Simulation summary

Ga3AlO6 in Cm, -0.8% biaxial strain in the (100) plane by DFT (PBE) → E_strain 1.098 meV per atom, mean in-plane stress σ_∥ (positive = tensile) -1.932 GPa
PbSe, ultrathin sheet by DFT (PBEsol) → average in-plane Young's modulus Y_2D 20.04 N/m
sulvanite Cu3VS4 in P-43m by DFT (PBE) → calculated electronic band gap 1.02 eV [measured: optical gap 1.3 eV (at an unstated temperature, by infrared absorption)]
cubic perovskite CsCdF3 in Pm-3m by SevenNet-0 (machine-learned potential) → E_form -2.44 eV/atom